Calculated properties

* Zn2MnO4 [Imma]: DFT (PBE) largest atom-resolved magnetic moment 2.43 μB, saturation magnetic polarisation Js 0.00 T, energy gain of the FM state over the most stable alternative spin configuration -13 meV per magnetic atom
* LiFeAlF6 [#5]: r²SCAN+U calculated lowest direct bandgap 3.48 eV
* ZnIn2S4 [#74]: DFT (PBE) net spin moment 0.00 μB per atom
* K3NiSiO5 [#2]: r2SCAN meta-GGA formation energy per atom -1.97 eV per atom
* O3N2H6S [#146]: r²SCAN+D4 atomic volume 10.0 Å³/atom
* Ba2Pt8Ag2Zn7 [#12]: r2SCAN meta-GGA calculated energy gap 0.00 eV
* cubic Rb2SiF6 [Fm-3m]: DFT (PBE) volumetric mass density 3.22 g/cm^3, E_compound − E_competing phases -76 meV/atom, E_coh per atom 4.60 eV per atom [experimental value: density 3.332 g/cm³ (293 K)]
* Ba2TaO3N [#71]: r2SCAN meta-GGA electronic dielectric permittivity εel (r2SCAN meta-GGA) 5.59
* LuOF [#129]: rev-vdW-DF2 volumetric mass density 9.07 g/cm^3, E_compound − E_competing phases 36 meV/atom
* ordered HfGe0.5Si0.5Se [#129]: r2SCAN meta-GGA shear modulus G 76 GPa, Young's modulus 186 GPa
* YAsOCl [#164]: r²SCAN+rVV10 volumetric mass density 4.20 g/cm^3, E_compound − E_competing phases 24 meV/atom, E_coh per atom 5.50 eV per atom
* Al2ReN4 [I-4]: r2SCAN meta-GGA formation energy per atom -0.62 eV per atom
* orthorhombic perovskite LaVO3: r²SCAN+U volumetric mass density 6.50 g/cm^3
* K2CaSc2S5 [#8]: r²SCAN+rVV10 atomic volume 22.4 Å³/atom
* NaOsO3 [#148]: r²SCAN+rVV10 largest atom-resolved magnetic moment 1.18 μB, saturation magnetic polarisation Js 0.00 T [experimental value: NaOsO3 (perovskite, Pnma): ordered moment 1 μB (for Os)]
* TmTi3Bi4 [#69]: DFT (PBEsol) volumetric mass density 10.57 g/cm^3, total DOS at the Fermi energy 0.41 per eV per atom
* Ca4La3Au3 [#186]: r2SCAN meta-GGA atomic volume 32.4 Å³/atom
* SrFeSi [#129]: r2SCAN meta-GGA volumetric mass density 4.35 g/cm^3, E_compound − E_competing phases 111 meV/atom, E_coh per atom 3.97 eV per atom, total DOS at the Fermi energy 0.12 per eV per atom
* BaSr2Ag3P3 [#189]: r2SCAN meta-GGA atomic volume 24.5 Å³/atom
* Ba4CoO5 [#47]: r2SCAN meta-GGA volumetric mass density 6.03 g/cm^3, E_coh per atom 5.14 eV per atom
* Cs2AgNbSe4 [I-4]: r²SCAN+rVV10 atomic volume 35.0 Å³/atom [experimental value: Cs2AgNbSe4 (Fddd): volume 34.89 Å³/atom (diffraction)]
* RhSn4 [#152]: r2SCAN meta-GGA formation energy per atom -0.22 eV per atom
* CuF2 [#141]: r²SCAN+D4 formation energy per atom -1.76 eV per atom [experimental value: CuF2 (P21/c): formation enthalpy -126.9 kcal/mol (298 K)]
* Li2Ge2Se5 [#5]: r2SCAN meta-GGA formation energy per atom -0.68 eV per atom
* FeBr3 [R-3]: r²SCAN+U atomic volume 29.4 Å³/atom
* ScIr3B2 [#189]: r2SCAN meta-GGA atomic volume 12.8 Å³/atom
* RbTl3PbTe3 [#12]: r²SCAN+rVV10 calculated energy gap 0.94 eV
* NaLiGeS3 [#144]: r²SCAN+rVV10 volumetric mass density 2.46 g/cm^3, E_coh per atom 3.65 eV per atom
* CuGaBr4 [I-4]: r2SCAN meta-GGA net spin moment 0.00 μB per atom
* NaAu3Se2 [P-3m1]: r2SCAN meta-GGA volumetric mass density 7.96 g/cm^3, E_compound − E_competing phases 82 meV/atom, E_coh per atom 3.06 eV per atom
* Pb7Te6I2 [#1]: DFT (PBEsol) volumetric mass density 7.62 g/cm^3
* La2Cu2Pb [#127]: DFT (PBE) atomic volume 25.1 Å³/atom